When Bi2ScYO8 in P2, no. 3 is calculated with DFT-PBEsol, the B_0 is 77 GPa.
We ran DFT (LDA) on InYN2 in I-42d, no. 122 and found that its V/N is 16.1 Å³ per atom.
When Pd3ScMg2 in P4/mmm, no. 123 is calculated with DFT-HSE06 (remark: without LO-TO splitting), the maximum zone-center phonon frequency (no LO-TO splitting) is 313 1/cm.
We ran DFT-PBEsol on Ag6SrF8 in R-3, no. 148 (-3% axial strain in the [1-100] direction) (remark: without LO-TO splitting) and found that its maximum zone-center phonon frequency (no LO-TO splitting) is 354 1/cm.
We ran DFT (LDA) on La6As2SbBi3 in C2/m, no. 12 (at 1.5 GPa) and found that its computed electronic band gap is 0.00 eV.
When GaHg2CuTe2S2 in P1, no. 1 is calculated with r²SCAN+D3(BJ)-ATM, the formation energy from the elements is -0.36 eV/atom.
When elemental silicon in Ia-3, no. 206 (+3% axial strain in the [001] direction) is calculated with SG4, the V/N is 17.9 Å³ per atom. Measurements on unstrained Si (Ia-3) find a volume of 18.26 Å³/atom (diffraction).
We ran DFT-PBEsol on bismuth copper oxysulfide in P4/nmm, no. 129 and found that its formation energy from the elements is -0.74 eV/atom.
When iridium(IV) selenide in P4_2/mnm, no. 136 is calculated with optB88-vdW, the V/N is 21.5 Å³ per atom. In experiments on IrSe2 (Pnma), the volume is 19.35 Å³/atom (diffraction).
We ran DFT-HSE06 on zinc-blende ZnSe in F-43m (-3% uniaxial strain along [001]) and found that its computed lowest direct band-gap energy E_dir is 2.356 eV. In the lab, unstrained ZnSe (cubic, F-43m) shows a band gap of 2.67 eV (300 K).
We ran DFT (LDA) on In4S3SeTe2 in R3m, no. 160 (using the Sb4S3SeTe2 cell parameters) and found that its computed electronic band gap is 0.00 eV.
We ran DFT-HSE06 on ScSnTe in P4/nmm (+1% biaxial strain in the (001) plane) and found that its V/N is 25.5 Å³ per atom.
When Cd2Si2P3As in C2, no. 5 is calculated with r²SCAN+D4, the m_e* is 0.34 m_0.
When Ir5Ta in P2/m, no. 10 is calculated with WC, the computed electronic band gap is 0.00 eV.
We ran optPBE-vdW on VTa3N2 in P3m1, no. 156 and found that its formation energy from the elements is -0.86 eV/atom.
When Zn2Cu2ZrSr in P-3m1, no. 164 is calculated with DFT-r2SCAN (remark: doubtful), the Drude plasma frequency for light polarized along c is 1.936 eV and the product of resistivity and electron mean free path along the c direction is 50.64 10⁻¹⁶ Ω m².
We ran DFT-HSE06 on Mg4Mn4Sn2SiGe in Imm2 and found that its magnetic moment per atom is 1.39 Bohr magnetons per atom.
We ran DFT-PBEsol on Zn2AgV in P4/mmm, no. 123 and found that its V/N is 14.2 Å³ per atom.
When Nb6CN5 in Amm2, no. 38 is calculated with DFT-r2SCAN, the ρ(300 K) is 23.1 uOhm cm.
When Sn3SSe5 in P3m1, no. 156 is calculated with rev-vdW-DF2, the elastic stiffness constant C13 is 18.83 GPa, the elastic stiffness constant C33 is 28.17 GPa, the elastic stiffness constant C44 is 9.91 GPa and the Poisson's ratio (Voigt–Reuss–Hill average) is 0.268.
When BaNiSn3 in I4mm (-2% biaxial strain in the (001) plane) is calculated with PET-OMAD-S (machine-learned potential), the E(ε) − E(0) is 6.244 meV/atom and the mean in-plane stress σ_∥ (positive = tensile) is -2.109 GPa.
When PdRuTi4 in P4/mmm, no. 123 (-3% equibiaxial strain in (001)) is calculated with MS-PBEl (remark: doubtful: the average over energy may be far from the value at the Fermi level itself, and can even change the other way), the electronic density of states near the Fermi level (within about 0.2 eV) is 0.759 states/eV per atom.
We ran HSEsol on Sc3La in P-6m2, no. 187 and found that its electronic density of states near the Fermi level (within about 0.2 eV) is 1.135 states/eV per atom and its average Fermi velocity is 2.606 10⁵ m/s.
When PbHfSr4O8 in P2/m, no. 10 (shear strain of +4.5% between the [001] and [010] directions) is calculated with DFT-HSE06, the computed electronic band gap is 3.42 eV.